DFT results

As measured, Ba3CaRu2O9 (P63/mmc) has a volume of 14.60 Å³/atom (diffraction). We ran DFT (PBEsol) on Ba3CaRu2O9 (space group P-3m1) and found that its volume is 13.5 A^3/atom.
When Cd5Hg3S8 (space group P3m1) (P3m1 order with 25% unlike pairs) is calculated with r2SCAN meta-GGA, the lattice constant a is 4.181 Å, the length of lattice vector c is 27.20 Å, the calculated density is 5.727 g/cm3 and the mean nearest-neighbour (NN) spacing is 2.554 Å.
We ran PET-OMat-S (machine-learned potential) on CoNiCu4Al4 (space group Cm) (+1% uniaxial strain along [001], other dimensions held) and found that its ΔE vs. the undeformed cell is 0.692 meV/atom and its σ_uniaxial (tensile > 0) is 1.643 GPa.
When Rb₃Na₆SbAs₂O₁₂ (space group #23) is calculated with M05-2X, the theoretical energy gap is 8.02 eV.
We ran rMS-RPBEl on ScCu₂Al₃ (space group #191) and found that its average DOS within approximately ±0.2 eV of the Fermi level is 0.276 states/eV per atom.
When Zr₅CrN₆ (space group #12) is calculated with SevenNet-0 (machine-learned potential) (remark: not the ground state), the bulk modulus is 245 GPa.
We ran DFT (PBEsol) on SnTi₃C₂Se₂ (space group #156) (at a pressure of 4 GPa) and found that its average DOS within approximately ±0.2 eV of the Fermi level is 0.362 states/eV per atom.
When SrCu₂O₂ (space group #141) is calculated with rigid-ion Morse (force field) (remark: doubtful: it relaxed to a cell whose proportions differ from the given one's by over 8%), the volume is 13.7 A^3/atom.